First-principles data

With GGA-PBEsol, we obtain for CdZnSe2 in P3m1 a shear modulus (Hill average) of 19.19 GPa, a Young's modulus (Hill average) of 51.72 GPa, an elastic constant C11 of 80.63 GPa, an elastic constant C12 of 44.06 GPa and an elastic constant C13 of 39.11 GPa.

Calculations on WC-type NbN in P-6m2 (-2.4% biaxial strain in the (10-10) plane) with PET-OMat-S (machine-learned potential) yield a volume of 10.7 Å³ per atom. Measurements on unstrained NbN (P-6m2) find a volume of 10.44 Å³/atom (diffraction).

Calculations on VNi2B12 in #15 with GGA-PBE yield a largest spin moment on one atom of 0.000 μB.

Calculations on α-yttrium (-0.75% uniaxial strain along [11-20]) with LDA (remark: without LO-TO splitting) yield a highest zone-center phonon of 150 cm⁻¹.

Calculations on Ta3Al3C5 in #194 with GGA-PBE yield a density of states within about 0.4 eV of the Fermi level of 0.257 states/eV per atom.

With GGA-PBE, we obtain for zircon-type scandium phosphate in #141 (+1.5% uniaxial strain along [110]) (remark: doubtful) a hole mass (harmonic mean over directions) of 2.561 m_e.

With GGA-PBEsol, we obtain for ordered Sn0.75Si0.25O2 in #3 a volume of 10.8 Å³ per atom.

Calculations on tantalum ditelluride (TaTe2) in #166 with LDA yield a volume of 25.7 Å³ per atom. As measured, TaTe2 (C2/m) has a volume of 26.32 Å³/atom (diffraction).

Calculations on TiCr3Se6 in R3 with GGA-PBEsol (remark: doubtful) yield a largest spin moment on one atom of 2.430 μB.

Calculations on WNb2ReS8 in Pmm2 (-1% biaxial strain in the (001) plane) with rev-vdW-DF2 yield a volume of 18.0 Å³ per atom.

With SevenNet-l3i5 (machine-learned potential), we obtain for ordered Ga0.5Al1.5O3 in #6 a volume of 14.2 Å³ per atom.

With GGA-PBEsol, we obtain for double perovskite LiSr2ReO6 in #225 (+3% uniaxial strain along [111]) a volume of 12.1 Å³ per atom.

Calculations on TaO2H in #123 (on the lattice of TaO2F) with GGA-PBE (remark: doubtful) yield a hole mass (harmonic mean over directions) of 1.827 m_e.

Calculations on YSc2In2N5 in #166 with GGA-PBE yield a volume of 12.8 Å³ per atom.

With MACE-MPA-0 (machine-learned potential), we obtain for cesium silver antimony iodide (Cs2AgSbI6) in #123 (-2.25% uniaxial strain along [110], other dimensions held) an energy relative to the unstrained cell of 2.300 meV/atom and a uniaxial stress, positive in tension of -0.733 GPa.

With PET-MAD-S 1.6 (machine-learned potential), we obtain for NiZnInBi in P3m1 (+0.5% biaxial strain in the (0001) plane) an energy relative to the unstrained cell of 0.409 meV/atom and a mean in-plane stress, positive in tension of 0.636 GPa.

Calculations on HfGeSi4N8 in #6 (+1.5% uniaxial strain along [010]) with RPBE yield a calculated band gap of 2.75 eV.

With LDA, we obtain for HgTe in F-43m (-0.8% uniaxial strain along [110]) a lowest optical phonon at the zone centre (negative if imaginary) of 118.7 cm⁻¹.

Calculations on cobalt(II) sulfide (CoS) in #194 (at 7.5 GPa) with PET-OMat-S (machine-learned potential) yield a volume of 12.0 Å³ per atom. In the lab, CoS (P63/mmc) at ambient pressure shows a volume of 12.66 Å³/atom (diffraction).

Calculations on CoNi4Si10 in I4/m (+3% shear strain between [001] and [100]) with rSCAN yield a density of states within about 0.4 eV of the Fermi level of 0.205 states/eV per atom.

With GGA-PBEsol, we obtain for PtCo2NiSi4 in #6 (on the lattice of PtPd2NiSi4) a density of states within about 0.2 eV of the Fermi level of 0.361 states/eV per atom.

With optB88-vdW, we obtain for RuIrGeSi in P4mm (+1% biaxial strain in the (001) plane, other dimensions held) a calculated band gap of 0.00 eV.

With GGA-PBE, we obtain for ordered PbZr0.5Ti0.5O3 in #25 (+2% biaxial strain in the (010) plane, other dimensions held) an energy relative to the unstrained cell of 5.511 meV/atom and a mean in-plane stress, positive in tension of 3.174 GPa.

With GGA-PBE, we obtain for In2Y3Al3N8 in #8 a volume of 14.7 Å³ per atom.

With GGA-PBE, we obtain for Al2PAs in R3m an electron effective mass of 0.33 electron masses.

With PET-MAD-S 1.6 (machine-learned potential), we obtain for ordered Al0.25In0.75N in #8 a formation energy of -0.44 eV per atom.

Calculations on Sn2SeCTe5 in #156 with rev-vdW-DF2 (remark: doubtful: the result may have an error that comes from the set-up or the analysis) yield a mean distance from the Sn site to its first shell of neighbours of 3.120 Å.

With PBE+D3(BJ), we obtain for InGa3Te2Se2 in P3m1 (-3% biaxial strain in the (0001) plane) (remark: doubtful: the gap is so narrow that the bands may be crossed or inverted) a calculated band gap of 0.02 eV.

With GGA-PBE, we obtain for a freestanding sheet of GeSb2Se4 a formation energy of -0.23 eV per atom.

With GGA-PBE, we obtain for a freestanding sheet of MoSSe (+2% biaxial strain in its plane) a calculated band gap of 1.31 eV.

Calculations on 1T-palladium diselenide (at 3 GPa) with PW91 yield a calculated band gap of 0.00 eV. Experiment gives PdSe2 (layered pentagonal, Pbca) at ambient pressure a band gap of 0.5 eV (optical transmission and reflection).

Calculations on niobium arsenide (NbAs) in #109 (+1% biaxial strain in the (001) plane) with GGA-PBEsol yield a strain normal to the (001) plane of -0.942 %.